Simulation summary

| compound | space group | theory | Debye mean of the sound speeds [km/s] | highest sound speed in any direction [km/s] | lowest sound speed in any direction [km/s] | acoustic impedance of a polycrystal [MRayl] | least lattice thermal conductivity at 300 K by Cahill's model [W/(m K)] | expt. |
|---|---|---|---|---|---|---|---|---|
| AlN | F-43m | DFT-r2SCAN | 6.92 | 12.03 | 4.73 | 35.5 | 1.66 | AlN (P63mc): mean speed of sound = 7.092 km/s (single crystal, average of measured single-crystal elastic constants) |
| YAlTeO6 | P-31c | DFT-r2SCAN | 4.45 | 8.09 | 3.45 | 38.5 | 1.30 | - |